## tetragonal In$_2$AgAu$_6$ (P4$_2$/mnm), (100) surface plane, 13.3 Å thick
HSE06 results
computed energy gap: 0.00 eV

## tetragonal Ni$_2$Ir (I4/mmm), (001) surface plane, 10.3 Å thick
rVV10 results
computed energy gap: 0.00 eV

## monoclinic ordered Mg$_{0.25}$Cd$_{0.75}$Te (Cm), (010) surface plane, 11.5 Å thick
HSE06 results
computed energy gap: 2.50 eV

## monoclinic Cu$_3$Ni$_2$Pt (Pm)
r2SCAN results
computed energy gap: 0.00 eV

## SnGeS2Se2 (P21/m), sheet, 1 layer
EV93 results
computed energy gap: 0.76 eV

## CoPdNi2 (I-4m2), (100) surface, 8.9 Å film
r2SCAN results
computed energy gap: 0.00 eV

## ZrAuIn (P-62m)
HSE06 results
computed energy gap: 0.00 eV

## rhombohedral IrSr$_4$S$_6$ (R-3c)
HSE06 results
computed energy gap: 0.00 eV

## AgSbS (Pnma), (100) surface, 6.2 Å film
HSE06 results
computed energy gap: 0.98 eV

## monoclinic Pb$_3$MgS$_3$Se (Cm), (010) surface plane, 8.2 Å thick
HISS results
computed energy gap: 2.37 eV

## orthorhombic indium dibromide (Pnna), (001) surface plane, 10.3 Å thick
HSE06 results
computed energy gap: 3.73 eV

## triclinic ordered Mg$_{0.25}$Hg$_{0.75}$Se$_{0.25}$Te$_{0.75}$ (P1)
HSE06 results
computed energy gap: 0.35 eV

## NiZrP2 (P4/nmm), (100) surface, 7.2 Å film
PBEsol results
computed energy gap: 0.00 eV

## monoclinic tritin tetroxide (P2$_1$/c), nanosheet, 1-layer slab
HSEsol results
computed energy gap: 3.66 eV
expt.: Sn3O4 (P21/c): band gap 2.46 eV (powder, nanostructure, UV-vis diffuse reflectance)

## tetragonal Al$_5$Co$_4$Ru (P4/mmm), (101) surface plane, 11.2 Å thick
r2SCAN results
remark: doubtful
computed energy gap: 0.00 eV

## CdIn4Sb4S (R3m), (11-20) surface, 6.8 Å film
HSE06 results
computed energy gap: 0.95 eV

## Zr2CoGa (P21/m), (010) surface, 11.3 Å film
r2SCAN results
computed energy gap: 0.00 eV

## Pt3Al2 (P63/mmc), (10-11) surface, 8.8 Å film
HSE06 results
computed energy gap: 0.00 eV

## monoclinic NbHfLaN$_3$ (P2$_1$/m), (100) surface plane, 11.1 Å thick
HSE03 results
computed energy gap: 0.00 eV

## monoclinic ordered GaTe$_{0.375}$Se$_{0.625}$ (Cm)
HSE06+D3 results
computed energy gap: 1.45 eV

## tetragonal Sn$_4$CdTe$_5$ (I4)
LDA results
computed energy gap: 0.00 eV

## rhombohedral AlCu$_2$Ni (R3m), (11-20) surface plane, 3.9 Å thick
HISS results
computed energy gap: 0.00 eV

## monoclinic Tl$_5$ScS$_4$ (C2/m), nanosheet, number of layers: 2
HSE06 results
remark: doubtful: the cells may differ in a second way, such as a distortion that only some of them made, so their differences needn't come from the stated change
computed energy gap: 1.13 eV

## rhombohedral cesium strontium bromide (R-3), (11-20) surface plane, 8.1 Å thick
PBEsol results
computed energy gap: 4.30 eV

## rhombohedral ordered Mg$_{0.2}$Cd$_{0.8}$Se$_{0.4}$Te$_{0.6}$ (R3m), (11-20) surface plane, 4.5 Å thick
HSE03 results
computed energy gap: 2.70 eV

## ScVO3 (R-3)
AM05 results
computed energy gap: 0.00 eV

## tetragonal AuAgRh$_2$Ba$_4$N$_2$ (I4/mmm)
PBEsol results
computed energy gap: 0.00 eV

## Pb4CdS5 (I4), (110) surface, 12.9 Å film
HISS results
computed energy gap: 2.25 eV

## rhombohedral ordered SrZn$_{0.75}$Hg$_{0.25}$O$_2$ (R-3m)
LDA results
computed energy gap: 2.15 eV

## tetragonal NbScGe (P4/nmm), (001) surface plane, 22.1 Å thick
HSE06 results
computed energy gap: 0.00 eV

## monoclinic Ba$_2$CN$_2$Br$_2$ (C2/m)
TASK results
computed energy gap: 5.84 eV

## tetragonal ordered Ti$_2$Ge$_{0.5}$Si$_{0.5}$ (P4/mcc)
N12 results
computed energy gap: 0.00 eV